Simulation summary

HSE06 hybrid DFT gives BaSrZrNbO6 in F-43m a largest atomic moment of 0.18 μB and a magnetisation of 0.04 T.
r2SCAN meta-GGA predicts that AgVS2 in P6_3/mmc has a largest atomic moment of 0.88 μB, a magnetisation of 0.00 T, a size of the spin polarisation at Fermi level of 0.00 % and a lead of parallel spins over the best other order of -29 meV per magnetic atom.
r2SCAN meta-GGA gives Pb3Cu6ZnFe2S12 in I-4 (remark: the magnetic order is undecided) a largest atomic moment of 3.38 μB, a magnetisation of 0.18 T, a size of the spin polarisation at Fermi level of 19 % and a lead of parallel spins over the best other order of 4 meV per magnetic atom.
r²SCAN+U predicts that CrP2O7 in P21 has a largest atomic moment of 1.76 μB, a magnetisation of 0.19 T and a lead of parallel spins over the best other order of 4 meV per magnetic atom.
r2SCAN meta-GGA gives FeNi8 in I4/mmm a largest atomic moment of 3.11 μB, a magnetisation of 1.05 T, a size of the spin polarisation at Fermi level of 58 % and a lead of parallel spins over the best other order of 57 meV per magnetic atom.
r2SCAN meta-GGA gives NiGeO3 in R-3 a largest atomic moment of 1.65 μB, a magnetisation of 0.00 T and a lead of parallel spins over the best other order of -4 meV per magnetic atom.
r2SCAN meta-GGA gives Hf2MnAl3 in R-3m a largest atomic moment of 3.25 μB, a magnetisation of 0.00 T, a size of the spin polarisation at Fermi level of 0.00 % and a lead of parallel spins over the best other order of -8 meV per magnetic atom.
r²SCAN+U predicts that CaV5O7 in P2_1 has a largest atomic moment of 2.10 μB, a magnetisation of 0.00 T and a lead of parallel spins over the best other order of -162 meV per magnetic atom.
r2SCAN meta-GGA gives CrPtAl in P63/mmc a largest atomic moment of 3.32 μB, a magnetisation of 0.00 T, a size of the spin polarisation at Fermi level of 0.00 % and a lead of parallel spins over the best other order of -282 meV per magnetic atom.
r2SCAN meta-GGA gives Zn3MnS4 in I-42m a largest atomic moment of 4.19 μB, a magnetisation of 0.00 T and a lead of parallel spins over the best other order of -6 meV per magnetic atom.
r2SCAN meta-GGA gives Ce2Zr2O7 pyrochlore (remark: the magnetic order is undecided) a largest atomic moment of 0.93 μB, a magnetisation of 0.15 T and a lead of parallel spins over the best other order of 0.0 meV per magnetic atom.
r2SCAN meta-GGA predicts that GdPt2Ga2 in P4/nmm has a largest atomic moment of 7.10 μB, a magnetisation of 0.00 T, a size of the spin polarisation at Fermi level of 0.00 % and a lead of parallel spins over the best other order of -8 meV per magnetic atom.
r2SCAN meta-GGA predicts that Mn4Co3Ni3Si2 in P-6m2 has a largest atomic moment of 3.83 μB, a magnetisation of 1.69 T, a size of the spin polarisation at Fermi level of 34 % and a lead of parallel spins over the best other order of 15 meV per magnetic atom.
r2SCAN meta-GGA predicts that HfTiSb in Pnma has a largest atomic moment of 0.56 μB, a magnetisation of 0.00 T, a size of the spin polarisation at Fermi level of 0.00 % and a lead of parallel spins over the best other order of -6 meV per magnetic atom.
r2SCAN meta-GGA predicts that Ca2BiMnO6 in P21/c has a largest atomic moment of 2.50 μB, a magnetisation of 0.00 T and a lead of parallel spins over the best other order of -12 meV per magnetic atom.
r2SCAN meta-GGA gives Rb3FeO3 in C2/m a largest atomic moment of 3.52 μB, a magnetisation of 0.00 T and a lead of parallel spins over the best other order of -84 meV per magnetic atom.
r2SCAN meta-GGA gives Fe3Ni12Rh in P4/mmm a largest atomic moment of 3.27 μB, a magnetisation of 1.22 T and a size of the spin polarisation at Fermi level of 58 %.
r²SCAN+U predicts that Li4NiSb2O8 in P2_1/c (remark: the magnetic order is undecided) has a largest atomic moment of 1.67 μB, a magnetisation of 0.12 T and a lead of parallel spins over the best other order of 0.0 meV per magnetic atom.
r2SCAN meta-GGA gives Sr2CuMnO3S in P4/nmm (remark: the magnetic order is undecided) a largest atomic moment of 3.24 μB, a magnetisation of 0.40 T, a size of the spin polarisation at Fermi level of 78 % and a lead of parallel spins over the best other order of 0.0 meV per magnetic atom. Experiment gives Sr2CuMnO3S (P4/nmm) an ordered moment of 2.83 μB (for Mn, neutron powder diffraction).
r2SCAN meta-GGA predicts that spinel Yb2MgS4 (remark: the magnetic order is undecided) has a largest atomic moment of 0.75 μB and a magnetisation of 0.00 T.
r2SCAN meta-GGA gives YMn4In4Al4 in I4/mmm a largest atomic moment of 3.54 μB, a magnetisation of 0.65 T, a size of the spin polarisation at Fermi level of 33 % and a lead of parallel spins over the best other order of 20 meV per magnetic atom.
r2SCAN meta-GGA predicts that Ce3HfSb5 in P6_3/mcm (remark: the magnetic order is undecided) has a largest atomic moment of 1.01 μB, a magnetisation of 0.05 T, a size of the spin polarisation at Fermi level of 11 % and a lead of parallel spins over the best other order of -1 meV per magnetic atom.
r2SCAN meta-GGA gives CoIr in P-6m2 a largest atomic moment of 2.16 μB, a magnetisation of 1.17 T, a size of the spin polarisation at Fermi level of 43 % and a lead of parallel spins over the best other order of 47 meV per magnetic atom.
r²SCAN+U predicts that Li3FeV4O12 in P1 has a largest atomic moment of 3.36 μB, a magnetisation of 0.00 T and a lead of parallel spins over the best other order of -4 meV per magnetic atom.